DFT results

DFT (r2SCAN) predicts that NaBaUN3 in C2/c has a mean electron mass of 3.50 m_e.
DFT (r2SCAN) predicts that Mn2Pt6B in Fm-3m has a mean Bader basin volume (Mn) of 10.5 Å³, a mean Bader basin volume (Pt) of 17.6 Å³ and a mean Bader basin volume (B) of 4.7 Å³.
DFT (r2SCAN) predicts that Sr$_2$CaF$_6$ in Immm has a bulk over shear modulus of 2.14, a longitudinal sound speed of 5.66 km/s, a transverse sound speed of 3.04 km/s, a mean sound speed of 3.39 km/s, a Debye temperature of 407 K and a minimum lattice thermal conductivity of 1.1 W/(m K).
DFT (r2SCAN) predicts that PrFe$_2$Si$_2$ in I4/mmm has a Curie temperature without 4f moments of 824 K, a mean field temperature without 4f moments of 1370 K, a Curie Weiss temperature without 4f moments of 1370 K and a magnon bandwidth of 620 meV.
DFT (r2SCAN) predicts that Li$_2$CeS$_3$ in C2/c has an energy above hull of 14 meV/atom, a cohesive energy of 4.44 eV/atom and a density of 3.42 g/cm³.
DFT (r2SCAN) predicts that Zr$_3$NiAl$_2$C in Fd$\bar{3}$m has an energy of formation of -0.77 eV/atom.
DFT (r2SCAN) gives NbIr in Pmma an elastic constant (C11) of 440 GPa, an elastic constant (C12) of 187 GPa, an elastic constant (C13) of 193 GPa, an elastic constant (C22) of 450 GPa, an elastic constant (C23) of 170 GPa and an elastic constant (C33) of 461 GPa.
DFT (r2SCAN) gives Ba$_5$Hf$_2$N$_6$ in P$\bar{1}$ an energy above hull of 0.0 meV/atom, a cohesive energy of 5.19 eV/atom, a density of 6.68 g/cm³ and a formation energy with spin-orbit coupling of -1.217 eV/atom.
DFT (r2SCAN) predicts that HfRhAuZn in I$\bar{4}$m2 has an energy of formation of -0.61 eV/atom.
DFT (r2SCAN) gives LuRu in Pm$\bar{3}$m an electrons per atom (filled shells, Lu 5d) of 2.1, a band centre from the Fermi level (filled shells, Lu 5d) of -1.93 eV, an electrons per atom (filled shells, Lu 4f) of 14, a band centre from the Fermi level (filled shells, Lu 4f) of -3.57 eV, an electrons per atom (filled shells, Ru 4d) of 7.5 and a band centre from the Fermi level (filled shells, Ru 4d) of -1.47 eV.
DFT (r2SCAN) predicts that Sr$_2$CuCoN$_2$ in Pmmm has a density of 5.27 g/cm³.
DFT (r2SCAN) gives Mn$_7$C$_3$ in Pnma an interband ε2 (0.5 eV) of 56, an interband ε2 (0.75 eV) of 41, an interband ε2 (1 eV) of 32, an interband ε2 (1.25 eV) of 27, an interband ε2 (1.5 eV) of 24 and an interband ε2 (2 eV) of 21.
r2SCAN+U gives K5PuO6 in C2/m an electrons per atom (filled shells, K 3p) of 6.0, a band centre from the valence band top (filled shells, K 3p) of -12.09 eV, an electrons per atom (filled shells, Pu 6d) of 1.7, a band centre from the valence band top (filled shells, Pu 6d) of -2.43 eV, an electrons per atom (filled shells, Pu 5f) of 4.7 and a band centre from the valence band top (filled shells, Pu 5f) of -1.40 eV.
r2SCAN+rVV10 gives trigonal Te in P3121 an electron mass (in the ab plane) of 0.087 m_e and an electron mass (along c) of 0.086 m_e. As measured, it has an electron mass of 0.1 m_e (in the basal plane, 300 K) and an electron mass of 0.07 m_e (along c).
DFT (r2SCAN) gives dhcp Co a width of hyperbolic range of 0.00 eV and a mean interband ε2 from 800 to 2500 nm of 37.
r2SCAN+rVV10 predicts that BaAu$_2$Te$_2$ in I4$_1$/amd has a volume of 34.5 Å³/atom.